CCl3F3Si (No. 12), at 3 GPa / r²SCAN+rVV10 / atomic volume 17 A^3/atom; vs lab value: CCl3F3Si (C2/m) at ambient pressure: volume 21.24 Å³/atom (diffraction)